DFT results

WC predicts that MgPb2Hg3S6 in P4/mmm (remark: doubtful) has a density of states within about 0.4 eV of the Fermi level of 0.248 states/eV per atom.
MACE-MPA-0 (machine-learned potential) predicts that Cd8NaCsSb6 in Pmmm has a volume of 32.1 Å³ per atom.
rev-vdW-DF2 predicts that GeBi2Se4 in R-3m has a computed band gap of 0.00 eV.
DFT-PBE predicts that ZrZnCSe in P3m1 has a mean electron mass of 0.99 electron masses.
DFT-r2SCAN predicts that Co6NbW in P4/mmm has a volume of 11.5 Å³ per atom.
DFT-PBE predicts that Ti2V6C5 in R-3m has a largest spin moment on one atom of 0.000 μB.
PW91 gives beta-Si3N4 in P63/m (-2% biaxial strain in the (10-10) plane) a mean electron mass of 0.67 electron masses. Experimentally, Si3N4 (amorphous) has an electron mass of 0.5 m_e (film, approximate value).
DFT-PBEsol predicts that Pt6MgCaO8 in Pm-3 (+3% (110) biaxial strain) (remark: doubtful) has a density of states within about 0.4 eV of the Fermi level of 0.248 states/eV per atom.
DFT-PBEsol predicts that SrTiO3 in Pm-3m (at 20 GPa) has a computed band gap of 1.96 eV. Experimentally, SrTiO3 (Pm-3m) at ambient pressure has a band gap of 3.2 eV (298 K).
DFT-PBE predicts that YGaAl4N6 in Cm (+1% biaxial strain in the (001) plane) has a computed smallest direct gap of 2.760 eV.
PET-MAD-S 1.6 (machine-learned potential) predicts that Ge2STe in Cm (at a pressure of 2 GPa) has a volume of 23.3 Å³ per atom.
GW (G₀W₀@PBE) gives Ga2In2P3As in Pm a computed band gap of 1.26 eV.
DFT-PBEsol predicts that a two-dimensional crystal of Bi2MnS4 has a lattice constant a of 3.880 Å, a mean distance to the nearest neighbour of 2.650 Å, a height between the outermost atoms of 9.519 Å, a shortest distance from S to its first shell of neighbours of 2.595 Å and a longest distance from S to its first shell of neighbours of 2.691 Å.
DFT-PBE gives Ti2CaBaO6 in P4/mmm (at a pressure of 3 GPa) a lattice constant a of 5.577 Å, a lattice constant c of 3.927 Å, a density of 5.018 g/cm³, a mean distance to the nearest neighbour of 2.128 Å and a mean distance from the Ti site to its 6 nearest neighbours of 1.970 Å.
AM05 predicts that NaCl-type thallous bromide (at the lattice parameters of TlCl) has a computed smallest direct gap of 1.731 eV. Experimentally, unstrained TlBr (CsCl structure, Pm-3m) has a smallest direct gap of 3.02 eV (4.2 K, X6+ to X6-).
PET-OMat-S (machine-learned potential) predicts that Ga2InAs2Sb in I-4m2 (shear strain of +2.4% between the [110] and [001] directions) has a lowest optical phonon at the zone centre (negative if imaginary) of 54.05 cm⁻¹.
PET-OMAD-S (machine-learned potential) predicts that stannite copper cadmium tin selenide in I-42m (-2.4% (001) biaxial strain) has a volume of 23.6 Å³ per atom. Experiment gives unstrained Cu2CdSnSe4 (I-42m) a volume of 24.26 Å³/atom (diffraction).
PET-OMat-S (machine-learned potential) gives ZnMgSe2 in R-3m (remark: doubtful: the cell is unstable against strain in DFT) an elastic constant C11 of 94.34 GPa, an elastic constant C12 of 51.40 GPa, an elastic constant C13 of 34.19 GPa, an elastic constant C33 of 105.8 GPa and an elastic constant C44 of 7.99 GPa.
MACE-MPA-0 (machine-learned potential) predicts that Sb2Sn2O7 in Fd-3m has an energy of formation of -1.53 eV per atom.
DFT-PBE predicts that W2MoN3 in P3m1 has a computed band gap of 0.00 eV.
optB88-vdW gives HfMoW2S8 in P3m1 (remark: doubtful: it includes the strain energy of another functional's geometry) an energy of formation of -1.08 eV per atom.
DFT-PBEsol predicts that GaIn2NAs2 in Imm2 has a computed band gap of 0.00 eV.
DFT-PBEsol predicts that GaAlO3 in Pm-3m (on the lattice of InAlO3) has a density of states within about 0.2 eV of the Fermi level of 0.439 states/eV per atom, a shear modulus (Hill average) of 63.57 GPa, a Young's modulus (Hill average) of 168.2 GPa, an elastic constant C11 of 250.3 GPa, an elastic constant C12 of 113.0 GPa and an elastic constant C44 of 60.39 GPa.
DFT-PBEsol predicts that a sheet of Sn3MgO4 (+0.75% biaxial strain in its plane) (remark: doubtful) has an ionization potential of 4.71 eV.
PET-OMat-S (machine-learned potential) predicts that PdIrSi in P-62m has an elastic constant C44 of 89.70 GPa, a Poisson's ratio (Hill average) of 0.392, a longitudinal speed of sound in a polycrystal of 4.702 km/s, a transverse speed of sound in a polycrystal of 1.984 km/s and an elastic Debye temperature of 274.2 K.
PET-OMat-S (machine-learned potential) gives molybdenum monophosphide in P6_3/mmc a volume of 14.5 Å³ per atom. Measurements on MoP (P-6m2) find a volume of 14.35 Å³/atom (diffraction).
DFT-PBE predicts that Hf2BO in R-3m (on the lattice of Hf2CO) has a density of states within about 0.2 eV of the Fermi level of 0.290 states/eV per atom and a mean Fermi velocity of 6.775 10⁵ m/s.
r²SCAN+rVV10 predicts that alpha-mercury(I) molybdate in C2/c has a mean electron mass of 0.60 electron masses.
DFT-PBE gives Ga3In2As5 in R3m a lattice constant a of 4.190 Å, a lattice constant c of 51.49 Å, a density of 5.175 g/cm³ and a mean distance to the nearest neighbour of 2.535 Å.
DFT (LDA) predicts that Al2Ga3P5 in Cm (-1% uniaxial deformation along [100]) has an energy relative to the unstrained cell of 1.003 meV/atom and a uniaxial stress, positive in tension of -1.553 GPa.
PBE+D3(BJ) predicts that SbAsF6 in Pm (shear strain of +3.6% between the [100] and [010] directions) has a mean distance to the nearest neighbour of 1.880 Å and a shortest distance from F to its first shell of neighbours of 1.784 Å.
DFT-PBEsol predicts that NiPt3Ge2Si2 in Pm (-1.5% (001) biaxial strain) has a computed band gap of 0.00 eV.